1. hexagonal SnTi2 (space group P63/mmc, hexagonal), +0.5% biaxial strain in the (0001) plane: TPSS (remark: doubtful) DOS within ~0.2 eV of E_F 0.576 states/eV per atom
2. monoclinic In3N6Sc2Y (space group C2/m, monoclinic), +0.5% biaxial strain in the (010) plane: PBE (remark: doubtful) m_h* (harmonic average over directions) 0.692 m0
3. tetragonal BiLuO3 (space group I4/mcm, tetragonal): PW91 DOS within ~0.2 eV of E_F 0.139 states/eV per atom
4. cubic Ba2O6RuTi (space group Fm-3m, cubic): PBEsol net magnetization 0.2 Bohr magnetons per atom
5. tetragonal Ce3HfO8 (space group P4/mmm, tetragonal), at 4.5 GPa: LAK (remark: doubtful) CBM effective mass 8.53 m0
6. trigonal Ga2In2S3Se (space group P3m1, trigonal), +0.5% biaxial strain in the (0001) plane: PBE+D3(BJ) atomic volume 25 A^3/atom
7. Bi3SbTe6 (space group Pm), -1.5% biaxial strain in the (001) plane: PBEsol+D3(BJ) computed energy band gap 0.3 eV
8. tetragonal HfO6Sr2Ti (space group P4/mmm, tetragonal), +2% uniaxial strain along [100]: LDA CBM effective mass 0.60 m0
9. B2 nickel monoaluminide: LDA DOS within ~0.2 eV of E_F 0.395 states/eV per atom, avg. Fermi velocity v_F 7.601 10⁵ m/s
10. cubic potassium bismuthate (space group Pm-3m, cubic), on the lattice of KNbO3: MACE-MPA-0 (machine-learned potential) v_L (polycrystal) 6.616 km s⁻¹, speed of sound (shear waves, polycrystal) 3.485 km s⁻¹, Debye temperature Θ_D from the average sound velocity 489.0 K
11. indium monophosphide, -0.75% uniaxial strain along [110]: GFN1-xTB (tight binding) (remark: without LO-TO splitting) top zone-centre optical mode 335 cm^-1 [experimental value: unstrained InP (zinc blende, F-43m): highest zone-centre phonon 305 cm⁻¹ (single crystal, 300 K, Raman scattering)]
12. rutile-type tungsten(IV) oxide: revPBE DOS within ~0.2 eV of E_F 0.308 states/eV per atom